Formula	Space group	System	Functional	Remark	Result	measured
monoclinic GaAlO<sub>3</sub>	C2/m, no. 12	-	PBE0@PBE	-	calculated energy band gap 5.88 eV	GaAlO3 (alloy, R-3c): band gap = 6.45 eV (film, XPS energy-loss onset)
Ga<sub>2</sub>ScB<sub>3</sub>As<sub>6</sub>	P3m1, no. 156	-	HSE06 hybrid DFT	-	calculated energy band gap 0.00 eV	-
CdI2-type MgBr<sub>2</sub>	-	+1% (0001) biaxial strain	r2SCAN meta-GGA	-	calculated energy band gap 4.95 eV	unstrained MgBr2 (P-3m1): band gap = 8.2 eV
4H-SiC	-	+3% (0001) biaxial strain	Tersoff (force field)	-	elastic strain energy 32.36 meV atom⁻¹; average in-plane normal stress (+ tensile, − compressive) 15.77 GPa	-
LaGa2	P6/mmm	+0.75% biaxial strain in the (0001) plane	GGA-PBEsol	without LO-TO splitting	ω<sub>max</sub>(Γ) 241 cm⁻¹	-
Pb<sub>2</sub>SiC	P-6m2, no. 187	-	r2SCAN meta-GGA	-	density of states within about 0.2 eV of the Fermi energy 0.525 states/eV per atom; Fermi velocity averaged over the Fermi surface 3.514 10⁵ m/s	-
CoNi7SiGe7	Cm	+0.75% biaxial strain in the (100) plane	GGA-PBEsol	-	d<sub>max</sub> from Ni to its first coordination shell 2.851 Å; ε<sub>zz</sub> (z normal to the (100) plane) -0.843 %	-
NaMn<sub>4</sub>AgO<sub>8</sub>	Pc, no. 7	-	PBE+U	-	largest on-site spin moment 3.900 Bohr magnetons	-
ordered Sn<sub>0.75</sub>Ge<sub>0.25</sub>O<sub>2</sub>	I-42m, no. 121	-	MACE-MPA-0 (machine-learned potential)	-	heat of formation -1.68 eV atom⁻¹	-
InSe	-	sheet, +1.6% uniaxial strain in its plane, at right angles to a shortest lattice vector	GGA-PBEsol	-	conduction band minimum below the vacuum level 4.41 eV	-
ScSi3	Pm-3m	on the lattice of ScGa3	PET-OMat-S (machine-learned potential)	-	G<sub>Hill</sub> 18.80 GPa; Hill Young's modulus E<sub>H</sub> 51.90 GPa; elastic stiffness constant C<sub>11</sub> 84.15 GPa; elastic stiffness constant C<sub>12</sub> 66.70 GPa; elastic stiffness constant C<sub>44</sub> 31.21 GPa; Poisson's ratio (Hill) 0.381	-
ordered Al<sub>0.2</sub>Ga<sub>0.8</sub>P<sub>0.6</sub>As<sub>0.4</sub>	R3m, no. 160	-	AM05	-	calculated direct band gap 1.245 eV	-